compound; symmetry; case; functional; remark; average volume per atom [Å3/atom]; expt.
V₃Pd; Pm3̄m, No. 221; -; r2SCAN; -; 14; V3Pd (Pm-3n): volume = 14.07 Å³/atom (diffraction)
Tl₅AgO₂Te; P4/mmm, No. 123; -; TPSS; -; 30; -
MgBr₂; I4̄2d, No. 122; -; PBEsol; -; 33; -
V₅MnNi₄; P4/mmm, No. 123; -; r2SCAN; doubtful; 12; -
Sr₂CaRuO₆; I4/m, No. 87; -0.8% biaxial strain parallel to (001); PBEsol; -; 13; -
MoNi₃; P6₃/mmc, No. 194; -; PBEsol; -; 11; MoNi3 (Pmmn): volume = 11.90 Å³/atom (diffraction)
W₂Ru; I4/mmm, No. 139; -; LDA; -; 15; -
BaCu₂O₂; I4₁/amd, No. 141; -; r2SCAN; -; 16; volume = 16.48 Å³/atom (diffraction)
LaRuCrSi₂; I4̄m2, No. 119; -; PET-OMat-S (machine-learned potential); -; 18; -
Co₆PdCu; Pmm2, No. 25; -; PBEsol; -; 11; -
BaSrH₂Br₄; P1, No. 1; P1-type order, 58% pairs of dissimilar atoms; PBEsol; -; 27; -
TaW₇; C2/m, No. 12; uniaxial [100] strain of -1.6%; GFN1-xTB (tight binding); -; 16; -